{"compound": "ordered Cd0.25Zn0.75O", "space_group": "R3m", "system": "biaxial ε∥ = -2.4%, (11-20) plane", "method": "HSE06 hybrid DFT", "remark": "without LO-TO splitting", "highest optical phonon frequency at Γ [cm-1]": 606}
{"compound": "ordered Ba0.5Ca0.5IrGe3", "space_group": "Amm2", "method": "DFT (PBEsol)", "remark": "without LO-TO splitting", "highest optical phonon frequency at Γ [cm-1]": 254}
{"compound": "AlGa2B2N5", "space_group": "Imm2", "method": "r²SCAN+rVV10", "remark": "without LO-TO splitting", "highest optical phonon frequency at Γ [cm-1]": 1011}
{"compound": "AgMnO2", "space_group": "C2/m", "system": "+1% biaxial strain in the (100) plane", "method": "PET-OMat-S (machine-learned potential)", "remark": "not the ground state; without LO-TO splitting", "highest optical phonon frequency at Γ [cm-1]": 586}
{"compound": "HfSSe", "space_group": "P3m1", "system": "under an applied pressure of 4 GPa", "method": "rVV10", "remark": "without LO-TO splitting", "highest optical phonon frequency at Γ [cm-1]": 326}
{"compound": "Rh2HfSc", "space_group": "Fm-3m", "method": "DFT (PBEsol)", "remark": "without LO-TO splitting", "highest optical phonon frequency at Γ [cm-1]": 240}
{"compound": "MoLuO4Br", "space_group": "P-1", "system": "+0.8% [001] uniaxial strain", "method": "r2SCAN meta-GGA", "remark": "without LO-TO splitting", "highest optical phonon frequency at Γ [cm-1]": 958}
{"compound": "Al3InN3P", "space_group": "Pm", "method": "DFT (PBEsol)", "remark": "without LO-TO splitting", "highest optical phonon frequency at Γ [cm-1]": 711}
{"compound": "TiO2", "space_group": "Pna21", "system": "-1% uniaxial strain along [010]", "method": "DFT (PBEsol)", "remark": "without LO-TO splitting", "highest optical phonon frequency at Γ [cm-1]": 996, "experiment": "unstrained TiO2 (rutile, P42/mnm): highest zone-centre phonon 826 cm⁻¹ (Raman)"}
{"compound": "Zn6CuMn", "space_group": "P4/mmm", "system": "biaxial ε∥ = -2%, (001) plane", "method": "DFT (PBEsol)", "remark": "without LO-TO splitting", "highest optical phonon frequency at Γ [cm-1]": 237}
{"compound": "BaRbSb", "space_group": "P63/mmc", "method": "AM05", "remark": "without LO-TO splitting", "highest optical phonon frequency at Γ [cm-1]": 106}
{"compound": "ordered Cd0.25Hg0.75S0.5Te0.5", "space_group": "Amm2", "method": "r2SCAN meta-GGA", "remark": "without LO-TO splitting", "highest optical phonon frequency at Γ [cm-1]": 244}
{"compound": "Cu4Pd", "space_group": "I4/m", "system": "uniaxial strain ∥ [001]: +2.25%, transverse dimensions constant", "method": "MEAM (force field)", "remark": "without LO-TO splitting", "highest optical phonon frequency at Γ [cm-1]": 198}
{"compound": "Sn2InCu6Rh3", "space_group": "C2/m", "system": "[010]–[100] shear strain: +1.5%", "method": "r2SCAN meta-GGA", "remark": "without LO-TO splitting", "highest optical phonon frequency at Γ [cm-1]": 234}
{"compound": "CuSiAsS", "space_group": "R3m", "method": "SevenNet-0 (machine-learned potential)", "remark": "without LO-TO splitting", "highest optical phonon frequency at Γ [cm-1]": 480}
{"compound": "ordered Sn0.5Si0.5O2", "space_group": "P2/c", "method": "DFT (PBEsol)", "remark": "without LO-TO splitting", "highest optical phonon frequency at Γ [cm-1]": 825}